When POBr₃ (phosphorus oxybromide) (Pnma, No. 62) is calculated with G₀W₀@r2SCAN (with r2SCAN's spin-orbit coupling added), the calculated lowest direct G₀W₀ quasiparticle gap including SOC is 6.30 eV and the calculated G₀W₀+SOC gap difference Eg(direct) − Eg(fundamental) is 0.07 eV.

We ran DFT (r2SCAN) on PbNbF6 (C2/m) and found that its volume per atom is 19.8 A^3/atom.

We ran DFT (r2SCAN) on Ti₂GeN (P6₃/mmc, No. 194) and found that its net magnetization is 0.00 Bohr magnetons per atom.

We ran r2SCAN+rVV10 on PbSnTe₂ (P4/mmm, No. 123) and found that its net magnetization is 0.00 Bohr magnetons per atom.

We ran DFT (r2SCAN) on HfCo (Pm3̄m, No. 221) and found that its volume per atom is 15.8 A^3/atom.

When Cu₇Ga (Fm3̄m, No. 225) is calculated with DFT (r2SCAN), the bulk modulus B is 156 GPa.

We ran DFT (r2SCAN) on Ga₄Al₂O₉ (P3̄c1, No. 165) and found that its density ρ is 5.70 g/cc, its decomposition energy (negative if stable) is 20 meV atom⁻¹ and its cohesive energy of the solid is 5.41 eV/atom.

When A15 Ti₃Pd is calculated with OFR2, the heat of formation is -0.35 eV/atom.

We ran DFT (r2SCAN) on MgV₂O₅ (Cmcm, No. 63) (start: r²SCAN) and found that its starting DFT (r2SCAN) gap for G0W0 is 1.69 eV.

We ran evGW0 on AsF₅ (arsenic pentafluoride) (P6₃/mmc, No. 194) and found that its calculated E_gap is 11.42 eV.

When CuGaSeS (Cc, No. 9) is calculated with DFT (r2SCAN), the shear modulus G is 36 GPa and the Young's modulus E is 93 GPa.

When RbAuO₂ (Cmcm, No. 63) is calculated with hybrid DFT (HSE06), the calculated E_gap is 3.28 eV.

We ran DFT (r2SCAN) on Ca₃RuO₆ (R3̄, No. 148) and found that its bulk modulus B is 115 GPa.

When Mg₂MnGa₃(110) (Cmcm, No. 63) is calculated with DFT (r2SCAN), the γ_surf is 0.83 J m⁻².

We ran r2SCAN+U on La2NiRhO6 (P21/c) and found that its volume per atom is 12.3 A^3/atom.

When PbCl2-type barium chloride is calculated with diffusion Monte Carlo on cohesion (with LDA's fixed nodes, against r2SCAN), the diffusion Monte Carlo correction to the cohesive energy is 0.03 eV/atom.

As measured, Cr23C6 (Fm-3m) has a formation enthalpy of -289.9 kJ/mol, or -0.1036 eV/atom (298 K, adiabatic oxygen combustion calorimetry). When Cr₂₃C₆ (Fm3̄m, No. 225) is calculated with DFT (PBEsol), the heat of formation is -0.14 eV/atom.

We ran HSE06+D3 on CuIn₃As₂Te₂ (P4̄m2, No. 115) and found that its calculated E_gap is 0.67 eV.

When TlUO₃(310) (Pm3̄m, No. 221) is calculated with DFT (r2SCAN), the γ_surf is 0.87 J m⁻².

When LiScSn2 (P4/mmm) is calculated with ab initio molecular dynamics (r2SCAN, at a learned potential's melting point), the volume of the solid at the calculated melting point from ab initio molecular dynamics is 22.90 A^3/atom.

When MgBe₂N₂ (P3̄m1, No. 164) is calculated with diffusion Monte Carlo on cohesion (with LDA's fixed nodes, against r2SCAN), the diffusion Monte Carlo correction to the cohesive energy is -0.20 eV/atom.

When FeCo₃Al₂ (P3̄m1, No. 164) is calculated with DFT (r2SCAN), the shear modulus G is 118 GPa and the Young's modulus E is 293 GPa.

When Fe₃Ir₄ (I4/mmm, No. 139) is calculated with DFT (r2SCAN), the heat of formation is -0.04 eV/atom.

We ran DFT (r2SCAN) on CuIn3Sb2Te2 (P-4m2) and found that its bulk modulus B is 46 GPa.

When MnFeAl2 (P4/mmm) (no spin) is calculated with DFT (r2SCAN), the volume per atom is 11.8 A^3/atom.

We ran DFT (r2SCAN) on Mn₂Fe₅Al(001) (P4/mmm, No. 123) and found that its γ_surf is 2.32 J m⁻².

We ran DFT (PBEsol) on Pd5PbAs (P4/mmm) and found that its volume per atom is 16.4 A^3/atom.

When α-Ga2O3 (R-3c) is calculated with DFT (r2SCAN), the net magnetization is 0.00 Bohr magnetons per atom.

We ran DFT (r2SCAN) on Ti₂Nb₂C₃ (R3̄m, No. 166) and found that its shear modulus G is 154 GPa and its Young's modulus E is 382 GPa.

When ordered Mg₀.₄Cd₀.₆Te₀.₂S₀.₈ (P2₁, No. 4) is calculated with DFT (r2SCAN), the volume per atom is 26.0 A^3/atom.

We ran DFT (r2SCAN) on Ti₂NbTl (P4/mmm, No. 123) and found that its net magnetization is 0.00 Bohr magnetons per atom.

When Sc2IrO6 (P321) is calculated with hybrid DFT (HSE06), the maximum local magnetic moment is 1.23 μB, the magnetic polarization J is 0.00 T and the magnetic energy difference ΔE = E_other − EFM (lowest-energy other order) is -24 meV per magnetic atom.